DFT results

Formula, Space group, Case, Method, Remark, Result, experiment
In2AuSn2, P3m1, -, HSE06, -, calculated band gap 0.00 eV, -
wurtzite InSb, P63mc, -, r2SCAN, doubtful: the gap is so narrow that the bands may be crossed or inverted, calculated band gap 0.06 eV, InSb (F-43m): band gap = 0.16 eV
Lu2CN2O2, P63/mmc, -, PBEsol, without LO-TO splitting, highest zone-center phonon 2210 cm⁻¹, -
Ge1 Ni2 Sc2, Immm, "+3% biaxial strain in the (010) plane, other dimensions held", r2SCAN, -, lowest optical phonon at the zone centre (negative if imaginary) 114.0 cm⁻¹, -
β-MoGe2, I4/mmm, -, PBEsol+DMFT, -, largest lasting moment of a d shell in the paramagnet 0.062 μB; largest instantaneous moment of a d shell 1.711 μB; mass enhancement of the quasiparticles 1.067, -
TiZrCu, I4mm, -, r2SCAN-L, -, formation energy -0.10 eV per atom, -
Ag5 F2 Na1 Po2, I4/mmm, -, HSE06, doubtful: it includes the strain energy of another functional's geometry, energy of mixing from Na3PoF and Ag3PoF in the Pm-3m structure -20.49 meV/atom, -
CoPdCu2N, P4/mmm, -, PBEsol+DMFT, -, largest lasting moment of a d shell in the paramagnet 1.316 μB; largest instantaneous moment of a d shell 1.677 μB, -
ZrTa5Pt2, P-4m2, -, MACE-MPA-0 (machine-learned potential), -, bulk modulus 245 GPa, -
Ba1 Ge1 Si1 Zn2, Imm2, -, LDA, -, density of states within about 0.2 eV of the Fermi level 0.245 states/eV per atom, -
Cd4S3Te, P-4m2, -, Stillinger-Weber (force field), -, shear modulus (Hill average) 32.78 GPa; Young's modulus (Hill average) 82.23 GPa; elastic constant C11 98.62 GPa; elastic constant C12 28.48 GPa; elastic constant C13 38.81 GPa; elastic constant C33 92.88 GPa, -
Br2 Cl1 K3, P-3m1, at 2 GPa, DD-RSH-CAM, -, calculated smallest direct gap 8.157 eV, -
Al2 As2 Ga1 P1, Immm, -, GFN1-xTB (tight binding), -, lowest optical phonon at the zone centre (negative if imaginary) 103.0 cm⁻¹, -
Ni2InSn, P63/mmc, -, LAK, -, volume 16.8 Å³ per atom, -
Bi1 In2 S6 Sb1, Pmn21, -, PBEsol, without LO-TO splitting, highest zone-center phonon 311 cm⁻¹, -
Al2 Ge1 O8 Sc2, C2/m, -, rigid-ion Morse (force field), -, volume 10.6 Å³ per atom, -
LiAlS2, R-3m, -, vdW-DF2, doubtful: the cell is unstable against strain in DFT, elastic constant C11 98.12 GPa; elastic constant C12 30.53 GPa; elastic constant C13 13.58 GPa; elastic constant C33 169.6 GPa; elastic constant C44 -12.70 GPa, -
Au1 Ir1 Mn1 Pt1, Pmmm, -, AM05, -, calculated band gap 0.00 eV, -
SrMgSi, Pnma, -, PBEsol, -, shear modulus (Hill average) 35.36 GPa; Young's modulus (Hill average) 84.75 GPa; Poisson's ratio (Hill average) 0.199; longitudinal speed of sound in a polycrystal 5.471 km/s; transverse speed of sound in a polycrystal 3.356 km/s; elastic Debye temperature 378.8 K, -
ordered Ta3.5Nb0.5Pt, Amm2, -, r2SCAN, -, density 16.68 g/cm³; mean distance to the nearest neighbour 2.779 Å; lattice constant a 3.571 Å; lattice constant b 4.379 Å; lattice constant c 22.28 Å; mean distance from Nb to its 14 nearest neighbours 3.073 Å, -
F6 In1 Na1 Sn1, P312, -, SevenNet-0 (machine-learned potential), without LO-TO splitting, highest zone-center phonon 511 cm⁻¹, -
Hf6Mo3TlIn2, Cmmm, -, PBEsol+DMFT, -, calculated band gap 0.00 eV, -
ordered GaSe0.5S0.5, R3m, +2% biaxial strain in the (0001) plane, rev-vdW-DF2, -, volume 23.9 Å³ per atom, -
Pt3 S8 Sn1, P-3m1, -, r2SCAN+rVV10, -, electron effective mass 0.59 electron masses, -
Fe3Ge, Fm-3m, +1% biaxial strain in the (110) plane, WC, -, density of states within about 0.2 eV of the Fermi level 0.874 states/eV per atom; mean Fermi velocity 2.953 10⁵ m/s; spin polarisation near the Fermi level -19.00 %; largest spin moment on one atom 2.561 μB, "unstrained Fe3Ge (Pm-3m): ordered moment = 2.2 μB (for Fe, by magnetisation measurements)"
Al1 Cu1 Ti1, Imma, -, MACE-MPA-0 (machine-learned potential), -, formation energy -0.33 eV per atom, -
C1 N5 V2 Zr4, P3m1, -, LDA, doubtful: it includes the strain energy of another functional's geometry, formation energy -1.51 eV per atom, -
Ga1 Si2 Zr2, C2/c, -, r2SCAN, -, mean distance from the Ga site to its 4 nearest neighbours 2.565 Å, -
B1 Fe1, Cmcm, -, r2SCAN, -, magnetic moment 0.96 μB per atom, B1 Fe1 (Pnma): saturation moment per atom = 0.56 μB (extrapolated to 0 K)
Ge1 La1 Rh1, P-6m2, -, PET-OMat-S (machine-learned potential), -, bulk modulus 86 GPa, -
Al3 As3 Ga1 N1, P3m1, -, B3PW91, -, calculated smallest direct gap 0.577 eV, -
C3 Mo1 Si2, Imm2, -, HSE06, -, calculated band gap 0.00 eV, -